Simulation summary

monoclinic Sn2HfGeN4 in No. 8, ε_[100] = +2.25%, uniaxial by HSE06@PBE → calculated electronic band gap 1.9 eV
trigonal Al3P2As in No. 156, +1.5% [0001] uniaxial strain, lateral dimensions fixed by SevenNet-0 (machine-learned potential) → energy relative to the unstrained structure 2.190 meV per atom, uniaxial stress σ (positive in tension) 2.142 GPa
Hg2Mg4Se3Te3 in P3m1 by PBEsol (remark: doubtful) → modulus of rigidity (Hill average) 10.91 GPa, Hill Young's modulus EH 30.13 GPa, second-order elastic constant C11 57.36 GPa, second-order elastic constant C12 40.19 GPa, second-order elastic constant C13 30.74 GPa, second-order elastic constant C33 61.87 GPa
SnGeTe2, atomically thin sheet by PBEsol (remark: doubtful) → EA 3.3 eV
monoclinic IrCo2PtSi4 in No. 6 by MACE-MPA-0 (machine-learned potential) → modulus of rigidity (Hill average) 86.63 GPa, Hill Young's modulus EH 225.4 GPa
cubic MgIn3 in No. 221 by r2SCAN → electronic DOS in a window of about ±0.2 eV centered on the Fermi energy 0.357 states/eV per atom, avg. Fermi velocity vF 13.65 10⁵ m/s
trigonal Ca2Sb2Te5 in No. 164 by PET-OMat-S (machine-learned potential) (remark: doubtful: it includes the strain energy of another functional's geometry) → formation energy -0.8 eV/atom
tetragonal K2TaNbO6 in No. 123 by r2SCAN → calculated electronic band gap 2.0 eV; vs experimental value: KTa0.5Nb0.5O3 (alloy): band gap 3.6 eV
rhombohedral AlBAsSb in No. 160, at a pressure of 1 GPa by PET-OMat-S (machine-learned potential) → mean atomic volume 20 Å³ per atom
rhombohedral Ca4PdO6 in No. 167 by HSE06@PBE → calculated electronic band gap 3.5 eV
3C-aluminium nitride, ε_[001] = -1%, uniaxial by PBE (remark: without LO-TO splitting) → highest-frequency Γ mode without LO–TO splitting 642 cm-1; vs experimental value: AlN (F-43m): highest zone-centre phonon 646 cm⁻¹ (film, infrared spectroscopic ellipsometry)
In2SeS in Pm, -1.2% biaxial strain in the (001) plane by HSE06@PBE → calculated smallest direct gap 1.389 eV